According to r2SCAN+rVV10, tetragonal OsCs₂O₂Cl₄ [I4/mmm] has an atomic volume of 27.4 A^3/atom.

At the r²SCAN level, rhombohedral Cr₂AlKO₈ [R3̄] shows an atomic volume of 13.4 A^3/atom.

According to GGA-PBE, hexagonal ScY₂B₆ [P6/mmm] has an atomic volume of 11.4 A^3/atom.

According to r²SCAN, orthorhombic aluminum monoxycarbide [Pna2₁] has an atomic volume of 11.1 A^3/atom.

According to r²SCAN, orthorhombic beryllium carbonate [Ama2] has an atomic volume of 10.3 A^3/atom.

At the r2SCAN+rVV10 level, monoclinic silicon telluride [C2/m] shows an atomic volume of 34.4 A^3/atom.

At the r²SCAN level, tetragonal Ru₃P [I4̄] shows an atomic volume of 13.1 A^3/atom.

At the r²SCAN level, Y2In3N5 [Cmcm] shows an atomic volume of 15.7 A^3/atom.

At the r²SCAN level, KNi2S2 [I4/mmm] shows an atomic volume of 18.1 A^3/atom. When it is measured, the volume is 18.44 Å³/atom (diffraction).

According to r2SCAN+U, MnCl2 [P-3m1] has an atomic volume of 22.6 A^3/atom.

At the r2SCAN+rVV10 level, cubic Ba₃SbI₃ [I4₁32] shows an atomic volume of 48.9 A^3/atom.

At the r2SCANh level, LiBeAlF6 [P312] shows an atomic volume of 8.3 A^3/atom.

According to r²SCAN, tetragonal Tl₂RhLi [P4/mmm] has an atomic volume of 18.7 A^3/atom.

At the r²SCAN level, hexagonal NiThSi [P6₃/mmc] shows an atomic volume of 19.4 A^3/atom.

At the r²SCAN level, orthorhombic Tl₂PtCaSr₄ [Fmmm] shows an atomic volume of 35.1 A^3/atom.

At the r²SCAN level, hexagonal U₂Si [P6/mmm] shows an atomic volume of 17.8 A^3/atom.

At the r2SCAN+U level, distorted trirutile Ta₂CrO₆ shows an atomic volume of 11.6 A^3/atom. As measured, it has a volume of 11.64 Å³/atom (diffraction).

According to GGA-PBE, monoclinic AgSeS₈ [C2] has an atomic volume of 32.6 A^3/atom.

According to r²SCAN, Mn5IrSn2 [P4/mmm] has an atomic volume of 16.4 A^3/atom.

At the GGA-PBE level, cubic Cu₃Dy₃Sb₄ [I4̄3d] shows an atomic volume of 22.0 A^3/atom.

At the r²SCAN level, CePd2Al5 [Immm] shows an atomic volume of 18.3 A^3/atom.

At the r2SCAN+D4 level, RhTeI [P3m1] shows an atomic volume of 28.0 A^3/atom.

According to GGA-PBEsol, cubic PbRh₂Y [Fm3̄m] has an atomic volume of 18.3 A^3/atom.

At the r2SCAN+U+rVV10 level, tetragonal Mo₂CsOBr₅ [P4/mmm] shows an atomic volume of 29.4 A^3/atom.